B1 Cs1 H4 (F-43m, No. 216) by SevenNet-0+D3(BJ) (machine-learned potential) -> cell volume per atom 15.8 A^3/atom
L10 VIr (P4/mmm), +0.5% biaxial strain in the (100) plane by HSE06 -> cell volume per atom 13.5 A^3/atom [experiment: unstrained VIr (P4/mmm): volume 13.79 Å³/atom (diffraction)]
I4 Mn1 Rb2 (I4/mmm, No. 139), -2.25% biaxial strain parallel to (001) by HSE06 -> cell volume per atom 43.0 A^3/atom
Ba4 Zn1 (I4/m, No. 87) by PBEsol -> cell volume per atom 46.2 A^3/atom
Ba2BiBr (C2/m) by r2SCAN -> cell volume per atom 43.7 A^3/atom
NbSe3S8 (C2) by rVV10 -> cell volume per atom 22.9 A^3/atom
Hg4 Se5 Zn1 (R3m, No. 160) by PBEsol+U -> cell volume per atom 27.5 A^3/atom
Pd2AuIn (P4/mmm) by PBEsol -> cell volume per atom 16.2 A^3/atom
Ca2 Ga1 La1 N1 (P4/mmm, No. 123) by HSE06 -> cell volume per atom 24.1 A^3/atom
La2Rh (R-3m) by PET-MAD-S 1.6 (machine-learned potential) -> cell volume per atom 31.4 A^3/atom
B1 C2 Mg2 (I4/mmm, No. 139) by optB88-vdW -> cell volume per atom 11.7 A^3/atom
Pb2HfTiO6 (Cm) by PBEsol+U -> cell volume per atom 14.1 A^3/atom
Ge1 Ni1 Pd1 (P4/nmm, No. 129) by rMS-RPBEl -> cell volume per atom 13.4 A^3/atom
WAlB (Cmcm) by CHGNet 0.3.0 (machine-learned potential) (remark: doubtful: it relaxed to a cell whose proportions differ from the given one's by over 8%) -> cell volume per atom 12.9 A^3/atom
Ge1 Sc2 Te1 (P6_3/mmc, No. 194) by SG4 -> cell volume per atom 22.4 A^3/atom
Bi1 Ca2 Mg1 Sb1 (Cmc2_1, No. 36) by PBEsol -> cell volume per atom 29.4 A^3/atom
Hf3 S2 Se1 Te3 (R3, No. 146) by rev-vdW-DF2 -> cell volume per atom 26.9 A^3/atom
RaSr2Se3 (P-3m1), +2% biaxial strain in the (11-20) plane by r2SCAN -> cell volume per atom 34.7 A^3/atom
Ta2NbSnS8 (Pmm2) by r²SCAN+rVV10 -> cell volume per atom 20.6 A^3/atom
S1 Te1 Zn2 (P3m1, No. 156) by HSE06 -> cell volume per atom 24.3 A^3/atom
Ag1 Cu2 Ir1 (P2/m, No. 10) by PBEsol -> cell volume per atom 13.5 A^3/atom
BaSrNb2O6 (Fm-3m), at 10 GPa by PBEsol -> cell volume per atom 12.6 A^3/atom
AlAs (Pa-3) by r²SCAN+D4 -> cell volume per atom 20.9 A^3/atom [experiment: AlAs (F-43m): volume 22.67 Å³/atom (diffraction)]
Cu1 Sc1 Se2 (C2/m, No. 12) by HSE06 -> cell volume per atom 21.1 A^3/atom
Ti2SiC (P63/mmc) by PET-OMAD-S (machine-learned potential) -> cell volume per atom 12.6 A^3/atom
Rh1 Ru2 (C2/c, No. 15) by HSE06 -> cell volume per atom 13.3 A^3/atom
Ag1 Ga1 Mg2 O4 (I-42m, No. 121) by SevenNet-0 (machine-learned potential) -> cell volume per atom 13.2 A^3/atom
Ga1 In1 V4 (C2/m, No. 12) by HSE12s+SOC -> cell volume per atom 14.6 A^3/atom
As2 Ba1 Ge1 O8 (C2/m, No. 12) by PBEsol -> cell volume per atom 13.9 A^3/atom
Ca3BN3 (P4/mmm) by r2SCAN -> cell volume per atom 14.6 A^3/atom [experiment: volume 14.78 Å³/atom (diffraction)]
Li1 S7 Se1 (Cm, No. 8) by HSE06+D3(BJ) -> cell volume per atom 19.9 A^3/atom
Ge2 Hf2 Nb1 Ta1 (P-4m2, No. 115) by revTPSS -> cell volume per atom 18.0 A^3/atom